We ran r2SCAN+rVV10 with HSE06 band edges on a rhombohedral MgPdF6 (0001)/hexagonal MoSe2 (0001) stack and found that its ΔEv (MgPdF6 relative to MoSe2) is -3.50 eV and its ΔEc (MgPdF6 relative to MoSe2) is -0.661 eV. We ran r2SCAN+rVV10 with HSE06 band edges on an orthorhombic Cu2ZnSiS4 (110)/NaCl-type NaI (100) stack and found that its ΔEv (Cu2ZnSiS4 relative to NaI) is 0.917 eV and its ΔEc (Cu2ZnSiS4 relative to NaI) is -0.851 eV. When Ca3Hg2 in P4/mbm is calculated with r2SCAN, the magnetic moment is 0.0 Bohr magnetons per atom. We ran r2SCAN on Er6Pd2Al in Immm (remark: 4f moments left out) and found that its magnetic moment is 0.0 Bohr magnetons per atom. When hexagonal NbAu2 (10-10) on a hexagonal Ru (0001) substrate is calculated with r2SCAN+rVV10, the separation work is 5.12 J/m2, the shortest nearest-neighbor distance across the interface is 2.60 Å and the contact potential is -1.04 eV. We ran HSE06 with spin–orbit coupling on the GaAs/AlAs interface, (001) orientation, at the in-plane lattice constant of In0.375Al0.625As and found that its ΔEc (AlAs relative to GaAs) is 0.290 eV, its ΔEv (GaAs relative to AlAs) is 0.592 eV, its calculated bandgap of GaAs is 0.856 eV and its calculated bandgap of AlAs is 1.74 eV. Measurements on the interface of GaAs with AlAs find a conduction band offset of 0.29 eV (AlAs's edge is the higher, 300 K) and a valence band offset of 0.42 eV (in size). We ran r2SCAN+rVV10 on Fm-3m Au(111) on P2/c ScTaO4(010) (remark: this method failed a lab check: work of separation) and found that its separation work is 0.661 J/m2. We ran r2SCAN+rVV10 on antifluorite Ir2P (110) on a cubic CoAl (110) substrate and found that its separation work is 4.86 J/m2, its shortest nearest-neighbor distance across the interface is 2.37 Å and its contact potential is 0.147 eV. We ran r2SCAN+rVV10 on face-centered cubic Al (100) on a cubic Y3Al5O12 (100) substrate and found that its shortest nearest-neighbor distance across the interface is 1.74 Å and its interface dipole is 1.35 eV. We ran r2SCAN+rVV10 on hexagonal BeO (10-10) on a cubic BaS (100) substrate, coincidence cell 2 and found that its separation work is 1.04 J/m2, its shortest nearest-neighbor distance across the interface is 2.32 Å and its interface dipole is 1.27 eV. We ran r2SCAN on hexagonal dinickel phosphide and found that its atomic volume is 11 Å³/atom. Measurements on Ni2P (P-62m) find a volume of 11.17 Å³/atom (diffraction). When a bilayer with BiOCl on top of WSeS is calculated with r2SCAN+rVV10, the areal binding energy is 14.1 meV Å⁻², the d_interlayer is 3.31 Å and the interface dipole is -0.0549 eV. We ran r2SCAN+rVV10 on rhombohedral KNdS2 (10-14) on a cubic Si (110) substrate, coincidence cell 2 and found that its separation work is 0.796 J/m2, its shortest nearest-neighbor distance across the interface is 2.25 Å and its interface dipole is -1.89 eV. When orthorhombic BeSiN2 (100) on a monoclinic Ga2O3 (100) substrate is calculated with r2SCAN+rVV10, the separation work is 1.63 J/m2, the shortest nearest-neighbor distance across the interface is 1.70 Å and the interface dipole is 0.681 eV. When Fm-3m Pt(111) on Fddd TiSi2(111), fit 4 is calculated with r2SCAN+rVV10, the separation work is 4.16 J/m2, the shortest nearest-neighbor distance across the interface is 2.23 Å and the contact potential is 1.24 eV. When a monoclinic Cu2SiSe3 (010)/orthorhombic Y3TaO7 (100) stack is calculated with r2SCAN+rVV10 with HSE06 band edges, the ΔEv (Cu2SiSe3 relative to Y3TaO7) is 2.50 eV and the ΔEc (Cu2SiSe3 relative to Y3TaO7) is -1.15 eV.